DFT results

We ran WC on TiHf2SiO8 (Pm) and found that its formation enthalpy is -3.34 eV/atom.

We ran optB88-vdW on C15 TiCo$_2$ (-1.5% uniaxial strain along [001]) and found that its density of states at the Fermi energy is 1.427 states/eV per atom.

When BiIn3O6 (R3) is calculated with MACE-MPA-0 (machine-learned potential), the Voigt–Reuss–Hill shear modulus is 50.45 GPa, the Hill-averaged Young's modulus is 134.2 GPa, the elastic modulus C$_{11}$ is 224.8 GPa, the elastic modulus C$_{12}$ is 124.0 GPa, the elastic modulus C$_{13}$ is 90.99 GPa and the elastic modulus C$_{33}$ is 158.7 GPa.

When Cs2PbZnBr6 (P4/mmm) is calculated with GGA-PBEsol, the volume is 35.1 Å³/atom.

We ran GGA-PBEsol on LaRu$_2$Ge$_2$ (I4/mmm) (on the lattice of HoRu2Ge2) and found that its average nearest-neighbor distance is 2.570 Å and its La-site bond length averaged over the 18 nearest neighbours is 3.281 Å.

When PbSiGeC (R3m) is calculated with PET-OMAD-S (machine-learned potential), the lowest zone-center optical phonon frequency (negative if imaginary) is 74.38 cm⁻¹.

When ordered NdAl0.5Ga0.5O3 (No. 148) (at 15 GPa) is calculated with PBE0, the net spin moment is 0.60 μ_B/atom.

When 1T-tin disulfide (+0.75% shear strain between [11-20] and [0001]) is calculated with MACE-MPA-0+D3(BJ) (machine-learned potential) (remark: without LO-TO splitting), the maximum zone-center phonon frequency (no LO-TO splitting) is 320 cm⁻¹. Measurements on unstrained SnS2 (P-3m1) find a highest zone-centre phonon of 339 cm⁻¹ (single crystal, room-temperature far-infrared reflectivity).